First-principles data

With r2SCAN+U, we obtain for Fe1 Hf1 O6 Sr2 (No. 120) a V/N of 13 A^3/atom.
Calculations on C2 Ni4 Zr1 (No. 136) with DFT-r2SCAN yield a V/N of 10 A^3/atom.
With DFT-PBE, we obtain for Ba1 Li1 S4 V1 (No. 82) a magnetic moment of 0.0 Bohr magnetons per atom.
Calculations on Co1 In7 Ni14 (No. 8) with DFT-r2SCAN (remark: the magnetic order is undecided) yield a magnetic moment of 0.0 Bohr magnetons per atom.
With DFT-r2SCAN, we obtain for Na3AuO2 (Ibam) an electronic contribution to the dielectric constant from r2SCAN of 4.04.
Calculations on palladium dibromide (PdBr2) (No. 15) with r2SCAN+rVV10 yield a V/N of 27 A^3/atom. As measured, PdBr2 (C2/c) has a volume of 27.39 Å³/atom (diffraction).
Calculations on In1 Mn1 Sc1 (No. 74) with DFT-r2SCAN yield a magnetic moment of 0.0 Bohr magnetons per atom.
Calculations on Cr1 N4 Sc2 Ta1 (No. 194) with DFT-r2SCAN yield a V/N of 10 A^3/atom.